Formula; Space group; Functional; Remark; Result; lab value
Y3Ni6N; Cm; DFT (r2SCAN); the magnetic order is undecided; "maximum local magnetic moment 0.49 μ_B; volume magnetization μ_0M 0.12 T; absolute spin polarisation at the Fermi level 35 %; ferromagnetic stabilization energy relative to the lowest competing magnetic order 0.0 meV per magnetic atom"; -
LiMnAs; P4/nmm; r²SCAN+rVV10; -; "maximum local magnetic moment 4.03 μ_B; volume magnetization μ_0M 0.00 T; absolute spin polarisation at the Fermi level 0.00 %; ferromagnetic stabilization energy relative to the lowest competing magnetic order -272 meV per magnetic atom"; ordered moment = 3.72 μB (for Mn, at 1.6 K, by neutron diffraction, on a powder)
VFe4Co; P4/mmm; DFT (r2SCAN); -; "maximum local magnetic moment 2.96 μ_B; volume magnetization μ_0M 1.71 T; absolute spin polarisation at the Fermi level 22 %"; -
PdC (palladium monocarbide); P3; r²SCAN+rVV10; the magnetic order is undecided; "maximum local magnetic moment 0.49 μ_B; volume magnetization μ_0M 0.21 T; absolute spin polarisation at the Fermi level 76 %; ferromagnetic stabilization energy relative to the lowest competing magnetic order 0.0 meV per magnetic atom"; -
GaV4O8; C2; DFT (r2SCAN); -; "maximum local magnetic moment 1.91 μ_B; volume magnetization μ_0M 0.00 T; ferromagnetic stabilization energy relative to the lowest competing magnetic order -35.7 meV per magnetic atom"; -
Fe3GaSn2; P6/mmm; DFT (r2SCAN); -; "maximum local magnetic moment 2.47 μ_B; volume magnetization μ_0M 0.00 T; absolute spin polarisation at the Fermi level 0.00 %; ferromagnetic stabilization energy relative to the lowest competing magnetic order -15 meV per magnetic atom"; -
VSe2 (vanadium diselenide); Pnnm; r²SCAN+D4; -; "maximum local magnetic moment 2.20 μ_B; volume magnetization μ_0M 0.00 T; absolute spin polarisation at the Fermi level 0.00 %; ferromagnetic stabilization energy relative to the lowest competing magnetic order -40 meV per magnetic atom"; -
Bi2IrVTe6; R-3m; r²SCAN+rVV10; the magnetic order is undecided; "maximum local magnetic moment 2.60 μ_B; volume magnetization μ_0M 0.12 T; absolute spin polarisation at the Fermi level 40 %; ferromagnetic stabilization energy relative to the lowest competing magnetic order 0.0 meV per magnetic atom"; -